- trigonal Ti₃MoSi₂ (P-3m1), with the lattice vectors of Ti₃MoAl₂: r2SCAN phonon-limited in-plane resistivity ρab at room temperature 99.52 uOhm cm, c-axis resistivity due to electron-phonon scattering at room temperature 60.06 uOhm cm, λe-ph 0.735, 300 K electron mean free path 1.916 nm
- AuGeP2 (I-42d): r2SCAN phonon-limited in-plane resistivity ρab at room temperature 51.51 uOhm cm, c-axis resistivity due to electron-phonon scattering at room temperature 46.93 uOhm cm, λe-ph 0.639, 300 K electron mean free path 4.233 nm
- tetragonal Ti₂W₂CN (I-4m2): r2SCAN (remark: doubtful) phonon-limited in-plane resistivity ρab at room temperature 144.9 uOhm cm, c-axis resistivity due to electron-phonon scattering at room temperature 276.1 uOhm cm, λe-ph 1.416, 300 K electron mean free path 1.043 nm
- ZrV2Ga4 (I4/mmm): PBEsol (remark: doubtful) phonon-limited in-plane resistivity ρab at room temperature 36.62 uOhm cm, c-axis resistivity due to electron-phonon scattering at room temperature 39.70 uOhm cm, λe-ph 0.135, 300 K electron mean free path 11.75 nm
- trigonal CaLaPd₂As₂ (P-3m1): r2SCAN phonon-limited in-plane resistivity ρab at room temperature 14.08 uOhm cm, c-axis resistivity due to electron-phonon scattering at room temperature 519.4 uOhm cm, λe-ph 0.255, 300 K electron mean free path 13.73 nm
- SrNiSi (P4/nmm): r2SCAN phonon-limited in-plane resistivity ρab at room temperature 20.92 uOhm cm, c-axis resistivity due to electron-phonon scattering at room temperature 30.94 uOhm cm, λe-ph 0.350, 300 K electron mean free path 8.173 nm
- hexagonal Si₂CGe (P6₃mc), (0001) in-plane biaxial strain of -2.25%: r2SCAN phonon-limited in-plane resistivity ρab at room temperature 32.04 uOhm cm, c-axis resistivity due to electron-phonon scattering at room temperature 55.45 uOhm cm, λe-ph 0.422, 300 K electron mean free path 6.934 nm
- tetragonal SrIrGe₃ (I4mm): r2SCAN phonon-limited in-plane resistivity ρab at room temperature 32.61 uOhm cm, c-axis resistivity due to electron-phonon scattering at room temperature 21.44 uOhm cm, λe-ph 0.425, 300 K electron mean free path 8.136 nm
- RbCu4S3 (P4/mmm), on the lattice of KCu4S3: r2SCAN (remark: doubtful) phonon-limited in-plane resistivity ρab at room temperature 49.30 uOhm cm, c-axis resistivity due to electron-phonon scattering at room temperature 348.2 uOhm cm, λe-ph 0.249, 300 K electron mean free path 4.371 nm
- rhombohedral LaNiCu₂ (R3m): r2SCAN phonon-limited in-plane resistivity ρab at room temperature 20.41 uOhm cm, c-axis resistivity due to electron-phonon scattering at room temperature 58.88 uOhm cm, λe-ph 0.301, 300 K electron mean free path 6.730 nm
- NiAu3 (I4/mmm): PBEsol phonon-limited in-plane resistivity ρab at room temperature 2.812 uOhm cm, c-axis resistivity due to electron-phonon scattering at room temperature 2.376 uOhm cm, λe-ph 0.097, 300 K electron mean free path 35.77 nm
- hexagonal La₂CuZnSi₂ (P-6m2): r2SCAN phonon-limited in-plane resistivity ρab at room temperature 84.27 uOhm cm, c-axis resistivity due to electron-phonon scattering at room temperature 969.3 uOhm cm, λe-ph 0.750, 300 K electron mean free path 2.025 nm
- cubic aluminum (Fm-3m), [111] axis strained uniaxially by -1.2%: r2SCAN phonon-limited in-plane resistivity ρab at room temperature 2.100 uOhm cm, c-axis resistivity due to electron-phonon scattering at room temperature 2.180 uOhm cm, λe-ph 0.375, 300 K electron mean free path 27.23 nm; vs expt.: unstrained Al (Fm-3m): resistivity = 2.65 μΩ cm (polycrystal, 293 K, handbook value), electron–phonon coupling constant = 0.38 (by McMillan's formula); unstrained Al (fcc, Fm-3m): resistivity = 2.65 μΩ cm (300 K)
- hexagonal TiTaNb₄N₆ (P-6m2): r2SCAN phonon-limited in-plane resistivity ρab at room temperature 33.27 uOhm cm, c-axis resistivity due to electron-phonon scattering at room temperature 34.90 uOhm cm, λe-ph 0.282, 300 K electron mean free path 9.859 nm
- hexagonal Ti₂CdC (P6₃/mmc): PBEsol phonon-limited in-plane resistivity ρab at room temperature 12.74 uOhm cm, c-axis resistivity due to electron-phonon scattering at room temperature 58.10 uOhm cm, λe-ph 0.235, 300 K electron mean free path 8.655 nm
- rhombohedral MoAl₅ (R-3c): r2SCAN phonon-limited in-plane resistivity ρab at room temperature 20.56 uOhm cm, c-axis resistivity due to electron-phonon scattering at room temperature 20.37 uOhm cm, λe-ph 0.307, 300 K electron mean free path 11.56 nm
- tetragonal Hf₄N₃ (I4/mmm): r2SCAN phonon-limited in-plane resistivity ρab at room temperature 46.76 uOhm cm, c-axis resistivity due to electron-phonon scattering at room temperature 42.26 uOhm cm, λe-ph 0.801, 300 K electron mean free path 3.804 nm
- ScAgSn (P63mc): PBEsol (remark: doubtful) phonon-limited in-plane resistivity ρab at room temperature 22.42 uOhm cm, c-axis resistivity due to electron-phonon scattering at room temperature 59.58 uOhm cm, λe-ph 0.094, 300 K electron mean free path 20.21 nm
- rock-salt LaO (Fm-3m), -1.5% biaxial strain in the (001) plane: PBEsol phonon-limited in-plane resistivity ρab at room temperature 13.85 uOhm cm, c-axis resistivity due to electron-phonon scattering at room temperature 14.61 uOhm cm, λe-ph 0.553, 300 K electron mean free path 6.427 nm; vs expt.: unstrained LaO (Fm-3m): electron–phonon coupling constant = 0.68 (polycrystal, by McMillan's formula, McMillan equation); unstrained LaO (NaCl type, Fm-3m): resistivity = 270 μΩ cm (300 K)
- tetragonal Mg₂Zr₂Zn (I4/mmm): r2SCAN phonon-limited in-plane resistivity ρab at room temperature 33.45 uOhm cm, c-axis resistivity due to electron-phonon scattering at room temperature 134.7 uOhm cm, λe-ph 0.562, 300 K electron mean free path 4.537 nm
- rhombohedral V₂WTi₂ (R-3m): r2SCAN phonon-limited in-plane resistivity ρab at room temperature 47.89 uOhm cm, c-axis resistivity due to electron-phonon scattering at room temperature 79.28 uOhm cm, λe-ph 1.048, 300 K electron mean free path 1.671 nm
- tetragonal Ta₅W (P4/mmm): PBEsol phonon-limited in-plane resistivity ρab at room temperature 10.67 uOhm cm, c-axis resistivity due to electron-phonon scattering at room temperature 17.97 uOhm cm, λe-ph 0.682, 300 K electron mean free path 5.036 nm
- Ta2WMo (P4/mmm): r2SCAN phonon-limited in-plane resistivity ρab at room temperature 6.267 uOhm cm, c-axis resistivity due to electron-phonon scattering at room temperature 6.563 uOhm cm, λe-ph 0.432, 300 K electron mean free path 12.21 nm
- tetragonal YPt₃B (P4mm): r2SCAN phonon-limited in-plane resistivity ρab at room temperature 10.17 uOhm cm, c-axis resistivity due to electron-phonon scattering at room temperature 8.092 uOhm cm, λe-ph 0.151, 300 K electron mean free path 26.20 nm